With PBEsol, we obtain for MoPt2-type VPt2 an E_f of -0.57 eV/atom. Measurements on it find a formation enthalpy of -111.6 kJ/mol, or -0.3856 eV/atom (direct synthesis calorimetry at 1473 K). Calculations on monoclinic InPbI2Br [Cm] (at the lattice parameters of InSnI2Br) with B1WC yield a computed minimum direct band gap of 2.278 eV. Calculations on TiRh3 [Pm-3m] with PET-OMAD-S (machine-learned potential) yield a lowest optical phonon frequency at Γ (imaginary shown as negative) of 169.0 cm^-1. Calculations on rhombohedral SnSiGe2 [R3m] ((0001)-plane biaxial strain: +1.5%) with GAM yield a mean density of states in a window of roughly ±0.2 eV centred on EF of 0.056 states/eV per atom, an energy relative to the unstrained structure of 4.024 meV atom⁻¹ and a mean in-plane stress (negative in compression) of 1.798 GPa. Calculations on rhombohedral NbMoCN [R3m] (at the lattice parameters of NbZrCN) with TM yield a mean density of states in a window of roughly ±0.2 eV centred on EF of 0.432 states/eV per atom and a Fermi-surface average of vF of 4.712 10⁵ m/s. With PBEsol, we obtain for rhombohedral Sc3In3AlN7 [R3m] an elastic modulus C13 of 98.73 GPa, an elastic modulus C33 of 408.4 GPa, an elastic modulus C44 of 112.9 GPa, a VRH Poisson's ratio of 0.242, a longitudinal wave speed cL in a polycrystal of 7.663 km/s and a transverse acoustic velocity vT in polycrystalline form of 4.471 km/s. Calculations on triclinic CsSnGaF6 [P1] (uniaxial [001] strain of -3.6%) with SG4 yield a volume of 18.4 A^3/atom. Calculations on Ti2ZnSn [P4/mmm] with PBEsol yield a Debye characteristic temperature from elastic data of 404.2 K. Calculations on rhombohedral Al2PSb [R3m] ((10-10)-plane biaxial strain: -4.5%) with r2SCAN yield a lowest optical phonon frequency at Γ (imaginary shown as negative) of 63.14 cm^-1, a direction-averaged lattice contribution to the thermal conductivity at 300 K of 36.14 W/m-K, a basal-plane (⊥ c) lattice thermal conductivity at T = 300 K of 39.61 W/m-K, a phonon thermal conductivity along the c-axis at 300 K of 29.20 W/m-K and a mean κ_lat of the monoisotopic crystal at T = 300 K of 36.85 W/m-K. With BEEF-vdW, we obtain for orthorhombic La3Zn2Ga [Cmmm] an E_f of -0.43 eV/atom. With PET-OMAD-S (machine-learned potential), we obtain for triclinic InGaTeS5 [P1] a VRH shear modulus G of 5.82 GPa, a Young's modulus (Voigt–Reuss–Hill average) of 15.22 GPa, a largest normal-mode wavenumber at the simulation cell's Brillouin-zone center of 373.9 cm^-1, a VRH Poisson's ratio of 0.307, a longitudinal wave speed cL in a polycrystal of 2.398 km/s and a transverse acoustic velocity vT in polycrystalline form of 1.265 km/s. Calculations on orthorhombic Ag5Au [Pmmm] with PBEsol yield a mean density of states in a window of roughly ±0.4 eV centred on EF of 0.257 states/eV per atom and a largest normal-mode wavenumber at the simulation cell's Brillouin-zone center of 173.3 cm^-1. With PBEsol, we obtain for KSePTe [Cc] (remark: doubtful) an electron effective mass m* of 1.45 m₀. With PBEsol, we obtain for tetragonal MgZr2Sn [P4/mmm] a lowest optical phonon frequency at Γ (imaginary shown as negative) of 134.9 cm^-1. Calculations on orthorhombic NbW2TiC4 [Cmm2] with HSE12s+SOC yield a volume of 10.6 A^3/atom. Calculations on Ba2RuZnO6 [Fm-3m] with r2SCAN (remark: not the ground state) yield a lowest optical phonon frequency at Γ (imaginary shown as negative) of 120.7 cm^-1.